DFT results

Within optPBE-vdW, MgNi2O3 (#12) (remark: doubtful: it includes the strain energy of another functional's geometry) is found to have a formation energy of -1.55 eV/atom.
Within HSE, Rh2FeSb (I4/mmm) is found to have a lowest optical phonon at the zone centre (negative if imaginary) of 94.24 cm⁻¹.
Sc6P3TeSe2 (#12) was studied in r2SCAN+D3(BJ), where its formation energy equals -1.80 eV/atom.
Within HSE, ordered K0.25Rb0.75ClF (#38) is found to have a theoretical band gap of 4.46 eV.
Within rev-vdW-DF2, YScIn2N4 (#12) is found to have a theoretical band gap of 1.67 eV.
TaRuCo (#194) (under 3 GPa) was studied in r²SCAN, where its lattice constant a equals 4.209 Å, its lattice constant c equals 5.264 Å, its density equals 14.02 g/cm³, its mean distance to the nearest neighbour equals 2.497 Å, its shortest distance from Ru to its first shell of neighbours equals 2.632 Å and its longest distance from Ru to its first shell of neighbours equals 2.763 Å.
RbY2InS4 (P-6m2) was studied in HSE, where its theoretical smallest direct gap equals 3.078 eV.
Within r²SCAN, ZrPtGa (#194) (under uniaxial strain of +1.5% in the [11-20] direction, other dimensions fixed) (remark: without LO-TO splitting) is found to have a highest zone-center phonon of 250 cm-1.
ordered Mg0.2Cd0.8Te (#82) was studied in PET-OMAD-S+D3(BJ) (machine-learned potential), where its volume equals 32.8 Å³/atom.
Within r²SCAN, Sr4Zr3PbO12 (#2) is found to have an electron effective mass of 0.48 m_e.
Within r²SCAN, K4IBrCl2F4 (#38) (ε_biax = -1.5% in the (001) plane) is found to have an energy relative to the unstrained cell of 1.157 meV/atom and a mean in-plane stress, positive in tension of -0.477 GPa.
Within GGA-PBEsol, ScPt2Zn3 (#191) (+1% equibiaxial strain in (0001), other strain components zero) (remark: without LO-TO splitting) is found to have a highest zone-center phonon of 284 cm-1.
AgInSTe (#24) was studied in r2SCAN+SOC, where its volume equals 28.9 Å³/atom.
Tl3TeBr (#12) (ε_biax = -3% in the (100) plane) was studied in r²SCAN, where its theoretical smallest direct gap equals 1.212 eV.
ordered In0.25Al0.5Ga0.25P0.5Sb0.5 (#6) was studied in LDA (remark: doubtful: it includes the strain energy of another functional's geometry), where its formation energy equals -0.24 eV/atom.
Within GGA-PBEsol, Lu3ScN2O3 (Cm) is found to have a volume of 13.8 Å³/atom.
Within DD-r2SCANH, Li4BaSb2 (#166) is found to have a theoretical band gap of 1.33 eV.
Ga5P4Sb (Imm2) was studied in HSE, where its theoretical smallest direct gap equals 1.456 eV.
Ag2CdI4 (silver cadmium iodide) (#121) (ε_biax = +1.2% in the (100) plane) was studied in HSE, where its volume equals 40.3 Å³/atom.
YHSe2 (#11) was studied in HSE06+D3, where its lattice constant a equals 5.613 Å, its lattice constant b equals 4.155 Å, its lattice constant c equals 8.490 Å, its density equals 4.157 g/cm³, its mean distance to the nearest neighbour equals 2.143 Å and its β of the conventional cell equals 90.69 °.
Within LDA, Ti2V2Ir (I4/mmm) is found to have a density of states within about 0.2 eV of the Fermi level of 0.956 states/eV per atom.
Au2CuSn (#160) (ε_biax = -0.5% in the (10-10) plane) was studied in r²SCAN, where its density of states within about 0.2 eV of the Fermi level equals 0.324 states/eV per atom, its mean Fermi velocity equals 10.34 10⁵ m/s, its energy relative to the unstrained cell equals 0.356 meV/atom and its mean in-plane stress, positive in tension equals -0.406 GPa.
Within r2SCAN+D3(BJ), NbO (niobium monoxide) (#221) is found to have a volume of 12.4 Å³/atom. In the lab, NbO (Pm-3m) shows a volume of 12.44 Å³/atom (diffraction).
Within LDA, BaCuBSe3 (#12) (remark: doubtful: it includes the strain energy of another functional's geometry) is found to have a formation energy of -0.66 eV/atom.
Within HSE, MgZnSn (P63mc) is found to have a density of states within about 0.2 eV of the Fermi level of 0.232 states/eV per atom.
SnGeO4 (Cmmm) (+1.5% biaxial strain in the (001) plane) was studied in AM05, where its theoretical band gap equals 0.20 eV.
Y4NS3 (#139) was studied in PET-MAD-S 1.6 (machine-learned potential), where its bulk modulus equals 96 GPa.
Within LC-ωPBE, Cs2NaLiMn2Te4 (C222) (remark: not the ground state) is found to have a magnetic moment of 1.00 μB/atom.
ordered RbMg0.5Cd0.5As (#115) was studied in GGA-PBEsol, where its elastic constant C13 equals 14.18 GPa, its elastic constant C33 equals 32.89 GPa, its elastic constant C44 equals 11.98 GPa, its Poisson's ratio (Hill average) equals 0.232, its longitudinal speed of sound in a polycrystal equals 3.259 km/s and its transverse speed of sound in a polycrystal equals 1.926 km/s.
Gd3RbK2S6 (#12) was studied in B1WC, where its magnetic moment equals 1.75 μB/atom.
ordered Hf1.5Ti0.5CN (#187) was studied in vdW-DF-cx, where its formation energy equals -1.32 eV/atom.
VCl2 (vanadium(II) chloride) (#12) (shear strain of +4.5% between the [010] and [001] directions) was studied in r2SCAN+D3(BJ), where its magnetic moment equals 0.00 μB/atom.